BeGeF₄ (P2₁/m) by r²SCAN+rVV10 => static dielectric constant 16
As₈P₈Te₄ (P1̄) by DFT-r2SCAN => static dielectric constant 8
RbK3O2 (P-4m2) by DFT-r2SCAN => static dielectric constant 9
PbCO3 (R3m) by r²SCAN+rVV10 => static dielectric constant 30; vs experiment: PbCO3 (Pnma): static permittivity 18.6 (powder, 288 K, dielectric measurement at 100 MHz)
strontium iron zirconium oxide (Sr₄Fe₃ZrO₁₂) (R3̄) by PBEsol+U => static dielectric constant 46
cesium lithium indium fluoride (Cs₂LiInF₆) (Fm3̄m) by DFT-r2SCAN => static dielectric constant 13
BeCO₃ (Ama2) by DFT-HSE06 => static dielectric constant 4; vs experiment: BeCO3 (phase not stated): static permittivity 9.7 (291 K, at 0.2 MHz)
lithium mercury scandium telluride (Li₂HgSc₂Te₅) (R3m) by r²SCAN+rVV10 => static dielectric constant 22